Task: estimate the revTPSS result for monoclinic Sr2LaNbO6 (C2/m).
Answer: computed band-gap energy 3.29 eV

Task: estimate the PET-OMat-S (machine-learned potential) result for hexagonal close-packed Ru.
Answer: wavenumber of the lowest-lying optical phonon at the Brillouin zone centre (negative if imaginary) 188.6 cm-1

Task: estimate the DFT-r2SCAN result for cubic Ce3FeIn (Pm-3m).
Answer: bulk modulus 67 GPa

Q: What does PET-OMat-S (machine-learned potential) give for orthorhombic Cr2B3 (Cmcm) (under +2.4% shear between [100] and [001])?
A: The strain energy is 2.855 meV per atom and the shearing stress (τ) is 4.836 GPa.

Q: What does MACE-MPA-0 (machine-learned potential) give for tetragonal CaCdZnSi2 (I-4m2)?
A: The c44 is 16.50 GPa, the Poisson's ratio νH in the Hill approximation is 0.329, the vL (polycrystal) is 4.354 km s⁻¹, the aggregate shear-wave velocity VS is 2.200 km s⁻¹ and the Debye temperature from elastic constants is 270.3 K.

Task: estimate the DFT (LDA) result for orthorhombic Hf2NbSb (Ama2).
Answer: computed band-gap energy 0.00 eV

Q: What does HSE06+D3(BJ) give for monoclinic C8H6S2 (P21/c)?
A: The volume per atom is 11.5 A^3/atom.
As measured, C8H6S2 (P21/c) has a volume of 11.85 Å³/atom (173 K, diffraction).

Task: estimate the DFT-r2SCAN result for WTeO6 (P6/mmm) (-1.2% biaxial strain in the (11-20) plane).
Answer: a-axis length 7.258 angstrom, unit-cell edge length c 7.475 angstrom, mass density 5.905 g cm⁻³, ⟨dNN⟩ 1.881 angstrom, d_min(O–first shell) 1.859 angstrom and maximum first-shell O–neighbour separation r_max 1.922 angstrom

Q: What does r²SCAN+D3(BJ) give for C7H4Br2O (P21/m) (+3% biaxial strain in the (010) plane, other dimensions held)?
A: The harmonic average of the effective mass of holes over crystal directions is 1.419 m_e, the strain energy is 2.011 meV per atom and the average in-plane stress (σxx + σyy)/2 (tensile > 0) is 0.752 GPa.

Task: estimate the DFT-PBEsol result for hexagonal ZrRhGa (P-62m).
Answer: DOS near EF (about ±0.2 eV) 0.602 states/eV per atom

Q: What does DFT-HSE06 give for tetragonal HfAuGeSi (P4/nmm) (cell parameters taken from HfCuGeSi)?
A: The computed band-gap energy is 0.00 eV.

Task: estimate the WC result for tetragonal MnNiGa2 (P4/mmm).
Answer: volume per atom 12.4 A^3/atom

Task: estimate the PBEsol+SOC result for tetragonal GdPd2Si2 (I4/mmm).
Answer: computed band-gap energy 0.00 eV

Q: What does vdW-DF2 give for tetragonal YMn2Co2 (I4/mmm) (remark: doubtful)?
A: The DOS near EF (about ±0.4 eV) is 0.980 states/eV per atom and the maximum spin magnetic moment on a single atom is 2.850 μB.

Task: estimate the DFT-r2SCAN result for monoclinic BaCuIn (C2/m).
Answer: formation enthalpy -0.29 eV per atom

Q: What does DFT-r2SCAN give for tetragonal CsAgBr2Cl (I4/mmm)?
A: The n at 589 nm is 1.003, the k (589 nm) is 1.117, the n at 193 nm is 1.998 and the k (193 nm) is 0.356.

Q: What does AM05 give for hexagonal TiMnAs (P-62m) (120° magnetically ordered state)?
A: The total magnetic moment per atom is 0.00 μ_B/atom.

Q: What does DFT-r2SCAN give for Y2Pt10Cd3Ga (Amm2)?
A: The formation enthalpy is -0.72 eV per atom.

Task: estimate the DFT-r2SCAN result for Rb2CaPbBr6 (Fm-3m).
Answer: harmonic average of the effective mass of holes over crystal directions 1.140 m_e

Task: estimate the PET-OMat-S+D3(BJ) (machine-learned potential) result for orthorhombic Au2CuAgIn4Te8 (Amm2).
Answer: volume per atom 32.2 A^3/atom

Q: What does DFT-r2SCAN give for rhombohedral LaMnP2 (R-3m) (cell parameters taken from LaTiP2)?
A: The ⟨dNN⟩ is 2.660 angstrom and the mean bond length between the Mn site and its 6 nearest neighbours is 2.562 angstrom.

Q: What does rVV10 give for triclinic NiTa2Cl12 (P-1) (-2.4% uniaxial deformation along [100])?
A: The total magnetic moment per atom is 0.13 μ_B/atom.

Task: estimate the DFT (LDA) result for cubic LiNbRuSi (F-43m).
Answer: formation enthalpy -0.55 eV per atom

Q: What does rVV10 give for Cr3Si-type Nb3Al (-1% uniaxial deformation along [001])?
A: The DOS near EF (about ±0.2 eV) is 1.506 states/eV per atom.